Calculated properties

1. MoGdC2 [P63/mmc, No. 194]: DFT (LDA) magnetic moment 0.00 μB per atom
2. CuIrEu [Imma, No. 74]: DFT (r2SCAN) magnetic moment 2.25 μB per atom
3. TaLi3S4 [P-43m, No. 215]: r²SCAN+rVV10 magnetic moment 0.00 μB per atom
4. D019 SnFe3: DFT (r2SCAN) magnetic moment 2.00 μB per atom; vs experiment: net moment = 1.7 μB/atom (at 2 K, by SQUID magnetometry, on a single crystal)
5. Mg2Mn4As3 [P4/nmm]: DFT (r2SCAN) (remark: the magnetic order is undecided) magnetic moment 0.00 μB per atom
6. BaCdPb [P63/mmc]: r²SCAN+rVV10 magnetic moment 0.00 μB per atom
7. CuCsCl3 [P212121, No. 19]: r²SCAN+rVV10 (remark: the magnetic order is undecided) magnetic moment 0.00 μB per atom
8. Al2MgS4 [Pmn21, No. 31]: r²SCAN+rVV10 magnetic moment 0.00 μB per atom